Calculated properties

We ran a learned potential, harmonic, on a structure that the potential relaxed and DFT didn't on Mn1 O8 Pd2 Zn2 (C2/m) and found that its frequency of the softest zone-centre optic mode with a machine-learning interatomic potential (negative when imaginary) is 131 1/cm, its ML-potential frequency of the top Gamma-point phonon excluding the LO shift is 696 1/cm, its MLIP-predicted frequency of the softest cell-doubling mode (negative for an unstable mode) is 29 1/cm, its frequency of the most unstable phonon mode with a machine-learned interatomic potential (negative, or 0 if all modes are stable) is 0 1/cm, its upper limit of the phonon spectrum predicted by an ML potential is 721 1/cm and its average phonon frequency from a machine-learning interatomic potential is 397 1/cm.
When Cu2 Ta3 (I4/mmm) is calculated with a learned potential, harmonic, on a structure that the potential relaxed and DFT didn't, the frequency of the softest zone-centre optic mode with a machine-learning interatomic potential (negative when imaginary) is 99 1/cm, the ML-potential frequency of the top Gamma-point phonon excluding the LO shift is 203 1/cm, the MLIP-predicted frequency of the softest cell-doubling mode (negative for an unstable mode) is 46 1/cm, the frequency of the most unstable phonon mode with a machine-learned interatomic potential (negative, or 0 if all modes are stable) is 0 1/cm, the upper limit of the phonon spectrum predicted by an ML potential is 216 1/cm and the average phonon frequency from a machine-learning interatomic potential is 146 1/cm.
We ran a learned potential, harmonic, on a structure that the potential relaxed and DFT didn't on H3 O6 P2 Rb1 (P-1) and found that its frequency of the softest zone-centre optic mode with a machine-learning interatomic potential (negative when imaginary) is 53 1/cm, its ML-potential frequency of the top Gamma-point phonon excluding the LO shift is 3154 1/cm, its MLIP-predicted frequency of the softest cell-doubling mode (negative for an unstable mode) is 29 1/cm, its frequency of the most unstable phonon mode with a machine-learned interatomic potential (negative, or 0 if all modes are stable) is 0 1/cm, its upper limit of the phonon spectrum predicted by an ML potential is 3198 1/cm and its average phonon frequency from a machine-learning interatomic potential is 741 1/cm.
When ordered AlAs<sub>0.25</sub>P<sub>0.75</sub> (P-43m) is calculated with a learned potential, harmonic, on a structure that the potential relaxed and DFT didn't, the frequency of the softest zone-centre optic mode with a machine-learning interatomic potential (negative when imaginary) is 127 1/cm, the ML-potential frequency of the top Gamma-point phonon excluding the LO shift is 437 1/cm, the MLIP-predicted frequency of the softest cell-doubling mode (negative for an unstable mode) is 88 1/cm, the frequency of the most unstable phonon mode with a machine-learned interatomic potential (negative, or 0 if all modes are stable) is 0 1/cm, the upper limit of the phonon spectrum predicted by an ML potential is 498 1/cm and the average phonon frequency from a machine-learning interatomic potential is 295 1/cm.
We ran a learned potential, harmonic, on a structure that the potential relaxed and DFT didn't on B2 Ba2 Mg1 O6 (R-3m) and found that its frequency of the softest zone-centre optic mode with a machine-learning interatomic potential (negative when imaginary) is 62 1/cm, its ML-potential frequency of the top Gamma-point phonon excluding the LO shift is 1242 1/cm, its MLIP-predicted frequency of the softest cell-doubling mode (negative for an unstable mode) is 47 1/cm, its frequency of the most unstable phonon mode with a machine-learned interatomic potential (negative, or 0 if all modes are stable) is 0 1/cm, its upper limit of the phonon spectrum predicted by an ML potential is 1362 1/cm and its average phonon frequency from a machine-learning interatomic potential is 466 1/cm.
We ran a learned potential, harmonic, on a structure that the potential relaxed and DFT didn't on double perovskite Ba2MnWO6 (Fm-3m) (element: Mn) and found that its frequency of the softest zone-centre optic mode with a machine-learning interatomic potential (negative when imaginary) is 98 1/cm, its ML-potential frequency of the top Gamma-point phonon excluding the LO shift is 820 1/cm, its MLIP-predicted frequency of the softest cell-doubling mode (negative for an unstable mode) is 79 1/cm, its frequency of the most unstable phonon mode with a machine-learned interatomic potential (negative, or 0 if all modes are stable) is 0 1/cm, its upper limit of the phonon spectrum predicted by an ML potential is 820 1/cm and its average phonon frequency from a machine-learning interatomic potential is 302 1/cm. Experiment gives it a highest zone-centre phonon of 810 cm⁻¹ (powder, Raman).
When Ca2 Cu2 Si3 (Cmcm) is calculated with a learned potential, harmonic, on a structure that the potential relaxed and DFT didn't, the frequency of the softest zone-centre optic mode with a machine-learning interatomic potential (negative when imaginary) is 55 1/cm, the ML-potential frequency of the top Gamma-point phonon excluding the LO shift is 476 1/cm, the MLIP-predicted frequency of the softest cell-doubling mode (negative for an unstable mode) is 39 1/cm, the frequency of the most unstable phonon mode with a machine-learned interatomic potential (negative, or 0 if all modes are stable) is 0 1/cm, the upper limit of the phonon spectrum predicted by an ML potential is 484 1/cm and the average phonon frequency from a machine-learning interatomic potential is 206 1/cm.
We ran a learned potential, harmonic, on a structure that the potential relaxed and DFT didn't on Ba3 Bi1 Br2 (Immm) and found that its frequency of the softest zone-centre optic mode with a machine-learning interatomic potential (negative when imaginary) is 43 1/cm, its ML-potential frequency of the top Gamma-point phonon excluding the LO shift is 124 1/cm, its MLIP-predicted frequency of the softest cell-doubling mode (negative for an unstable mode) is 17 1/cm, its frequency of the most unstable phonon mode with a machine-learned interatomic potential (negative, or 0 if all modes are stable) is 0 1/cm, its upper limit of the phonon spectrum predicted by an ML potential is 126 1/cm and its average phonon frequency from a machine-learning interatomic potential is 79 1/cm.